formula, symmetry, case, method, remark, result, experiment
L21 VNi2Ga (110) surface, -, 8.1 Å slab, mBEEF, -, density of states within about 0.2 eV of the Fermi level 0.909 states/eV per atom, -
InAl3N2P2, P3m1, "Ga substituting for Al (site 2 of 3), 1 in 12", PET-OMAD-S (machine-learned potential), -, substitution energy 1.04 eV, -
Pt3Ag5, R-3m, "neutral point defect H_i, calculated in a cell of 32 atoms", r2SCAN+D3(BJ)-ATM+SOC, -, density of states within about 0.4 eV of the Fermi level 0.377 states/eV per atom, -
Pt3In, I4/mmm, "(100) surface, 4.1 Å film", GGA-PBEsol, -, surface energy 1.70 J/m2, -
LaPtAs, P63/mmc, "neutral As vacancy, 36-atom cell", MS1, -, density of states within about 0.4 eV of the Fermi level 0.341 states/eV per atom, -
Fe3PdNi6, P2_1/m, -, PET-OMat-S (machine-learned potential), -, bulk modulus 173 GPa, -
RuNi2Cu2 (10-11) surface, R-3m, 8.8 Å slab, GGA-PBEsol, -, density of states within about 0.2 eV of the Fermi level 1.185 states/eV per atom, -
RhPd, P-3m1, -, r2SCAN meta-GGA, -, lattice constant a 2.719 Å; lattice constant c 8.980 Å; density 12.10 g/cm³; mean distance to the nearest neighbour 2.677 Å; shortest distance between two atoms 2.635 Å, -
CrIr5, Amm2, "neutral point defect V_Cr, 36-atom simulation cell, Cr-rich chemical potentials", mBEEF, doubtful: it includes the strain energy of another functional's geometry, defect formation energy 2.57 eV, -
Fe6Ge2P, P-62m, "neutral point defect V_Fe (13-fold site), calculated in a cell of 27 atoms", DFT-LDA, -, density of states within about 0.4 eV of the Fermi level 0.742 states/eV per atom; spin polarisation near the Fermi level -69.26 %; net spin moment of the cell 32.55 μB; largest spin moment on one atom 2.499 μB, -
MgZrO3 (11-20) surface, R-3, 8.0 Å slab, HSE06 hybrid DFT, -, calculated band gap 5.00 eV, -
Pd5Se (010) surface, C2/m, 4.3 Å slab, DFT-LDA, -, work function 5.19 eV, -
SrCa2Mg2Ga2, R-3m, "(11-20) surface, 12.1 Å film", r2SCAN+SOC, -, density of states within about 0.2 eV of the Fermi level 0.566 states/eV per atom, -
TaSiTe, P4/nmm, "2D sheet, 2-layer", r2SCAN+D3(BJ), -, cleavage energy 0.56 J/m2, -
TiSnPt2Se8, Cm, "2D sheet, 2-layer", HSE06+D3, -, electron affinity 4.67 eV, -
HfMo2N3 (10-10) surface, P6_322, 8.7 Å slab, HISS, -, density of states within about 0.2 eV of the Fermi level 0.328 states/eV per atom, -
AgBi3O4Br2, Amm2, "neutral point defect V_O, calculated in a cell of 30 atoms", r2SCAN meta-GGA, -, mean outward shift of the defect site's first shell of neighbours -0.127 Å; largest shift of a host atom 1.316 Å, -
P2S3, Pmn2_1, "2D sheet, 4-layer", PBEsol+D3(BJ), -, calculated smallest direct gap 2.386 eV, -
EuFe4P12, Im-3, "neutral O interstitial, 34-atom cell", GGA-PBEsol, -, largest shift of a host atom 0.799 Å, -
Mg4Zn4S7Se, Pm, -, HSE06 hybrid DFT, -, lattice constant a 6.839 Å; lattice constant b 3.944 Å; lattice constant c 12.88 Å, -
monoclinic WP2, -, "point defect Ag_W, Ag doping level: 16.7%", r2SCAN meta-GGA, -, density of states within about 0.4 eV of the Fermi level 0.331 states/eV per atom, -
Ba3Rh2O7, I4/mmm, "neutral point defect V_O (site 2 of 3), calculated in a cell of 24 atoms", GGA-PBEsol, -, density of states within about 0.4 eV of the Fermi level 0.671 states/eV per atom; spin polarisation near the Fermi level -18.40 %; net spin moment of the cell 3.158 μB; largest spin moment on one atom 0.743 μB, -
In2Ga2N3As, P3m1, -, vdW-DF3-opt1, -, density of states within about 0.2 eV of the Fermi level 0.065 states/eV per atom, -
Ni3B, I-42m, -, GGA-PBEsol, -, volume 9.0 Å³/atom, "Ni3B (Pnma): volume 9.48 Å³/atom (293 K, diffraction)"
PdNi7Ge2Si6, Pm, "neutral point defect Ge_i, calculated in a cell of 32 atoms", GGA-PBEsol, -, density of states within about 0.4 eV of the Fermi level 0.329 states/eV per atom, -
LuPtSn, P31m, "neutral Sn-on-Pt antisite (next to 3 Lu and 6 Sn), 27-atom cell", SOGGA11, -, density of states within about 0.4 eV of the Fermi level 0.309 states/eV per atom, -
SrCuBi, P-6m2, "point defect Sb_Bi, 1-in-8 replacement", r2SCAN meta-GGA, -, substitution energy -0.58 eV, -
LaRh6In5, Cmmm, "neutral point defect V_Rh (13-fold site), 36-atom cell, μi = μi(pure element)", GGA-PBEsol, -, defect formation energy 0.66 eV, -
TiAl2, Pmmn, -, GGA-PBEsol, -, density of states within about 0.2 eV of the Fermi level 0.712 states/eV per atom, -
NiCuF6 (11-20) surface, R-3, 12.2 Å slab, r2SCAN meta-GGA, "doubtful: the cells may be in different spin or electronic states, so their differences needn't come from the stated change", net moment 0.29 μB/atom, -
SnGe5 (010) surface, P2_1/m, H-terminated 8.2 Å slab, r2SCAN meta-GGA, -, electron affinity 3.45 eV, -
LaSc2Rh9, C2/m, -, WC, -, density of states within about 0.4 eV of the Fermi level 1.032 states/eV per atom, -